formula, space group, case, functional, remark, result, lab value
SrCa3SiGe, P1, -, r²SCAN, -, mass density 2.928 g/cm³; nearest-neighbor distance averaged over all atoms 3.059 Å; lattice parameter a 9.291 Å; unit-cell parameter b 9.291 Å; cell length c 10.30 Å, -
triclinic Ga2Te2ClBr, No. 2, "P-1-ordered, unlike-pair fraction 100%", r²SCANh, doubtful: it includes the strain energy of another functional's geometry, energy per atom referenced to the Cm atomic arrangement -0.334 meV/atom, -
rhombohedral InZnPTe, No. 160, at the lattice parameters of ZnInPSe, PBEsol, -, stiffness matrix element C33 137.8 GPa; stiffness matrix element C44 18.55 GPa; polycrystalline Poisson's ratio ν (Hill average) 0.374; longitudinal sound velocity vl (polycrystalline) 4.593 km s⁻¹; aggregate shear-wave velocity VS 2.060 km s⁻¹; ΘD (elastic) 239.7 K, -
tetragonal In6NiCoPd4, No. 139, -, SevenNet-0 (machine-learned potential), -, formation energy from the elements -0.35 eV atom⁻¹, -
Cd4SnSe5, I4/mmm, +1.5% uniaxial strain along [110], PBEsol, -, calculated E_gap 0.00 eV, -
VCrB2, Amm2, +2.25% biaxial strain in the (001) plane, BLYP, -, calculated E_gap 0.00 eV, -
monoclinic In4Ge4Te3S, No. 6, -, LDA, doubtful: it includes the strain energy of another functional's geometry, formation energy from the elements -0.20 eV atom⁻¹, -
tetragonal NbBa2O4, No. 139, -, LDA, -, mean atomic volume 15.4 Å³ per atom, -
La3Pd4Cd4, Immm, -, r²SCAN+D3(BJ)-ATM+SOC, doubtful: it includes the strain energy of another functional's geometry, formation energy from the elements -0.66 eV atom⁻¹, -
Ce3FeIn, Pm-3m, -, PET-OMat-S (machine-learned potential), -, mean atomic volume 26.3 Å³ per atom, -
tetragonal Al3Ru2, No. 139, "+1.5% strain along the [100] axis, no transverse cell relaxation", r²SCAN, -, E_strained − E_unstrained 3.189 meV/atom; stress along the uniaxial loading direction (positive for tension) 5.142 GPa, -
cubic MnMo2Zr, No. 216, -, PBEsol, -, mean atomic volume 15.3 Å³ per atom, -
rhombohedral Ti5Zr2C3N4, No. 160, -, AM05, -, density of states within about 0.4 eV of the Fermi energy 0.318 states/eV per atom, -
tetragonal In3Rh, No. 136, +2.25% equibiaxial strain in (110), r²SCAN, -, density of states within about 0.4 eV of the Fermi energy 0.354 states/eV per atom; E_strained − E_unstrained 10.50 meV/atom; mean in-plane normal stress in the tension-positive convention 3.144 GPa, -
tetragonal HfPb4Ba2O8, No. 139, external pressure of 6 GPa, HSE06, -, "calculated direct gap Eg,dir 1.724 eV", -
CrV2WN4, P-6m2, -1.5% uniaxial strain along [0001], PBEsol+DMFT, -, calculated E_gap 0.00 eV, -
cubic PtTbP, No. 216, -, r²SCAN, -, formation energy from the elements -1.20 eV atom⁻¹, -
bcc titanium, -, -, LDA, -, mean atomic volume 15.9 Å³ per atom, "volume 17.68 Å³/atom (298 K, diffraction)"
thortveitite (scandium disilicate), -, -, LAK, doubtful, hole eff. mass (directional harmonic avg.) 2.968 m0, -
Zr3MoCo2Cu2, P4mm, -, PBEsol, -, mean atomic volume 15.3 Å³ per atom, -
tetragonal HgWO4 (mercury(II) tungstate), No. 88, -, r²SCAN, -, hole eff. mass (directional harmonic avg.) 2.214 m0, -
tetragonal SnMn2Ge, No. 107, +2% equibiaxial strain in (001), HSE06, -, calculated E_gap 0.00 eV, -
BaIrO2, Cmcm, +2% biaxial strain in the (010) plane, MGGAC, -, density of states within about 0.2 eV of the Fermi energy 0.419 states/eV per atom, -
orthorhombic NiLa2Sb, No. 62, uniaxial strain ∥ [001]: +1%, PBEsol+DMFT, -, maximum PM-phase persistent d-shell moment 0.064 μB; max. d-shell μ_inst 1.024 μB; quasiparticle mass renormalization 1.090, -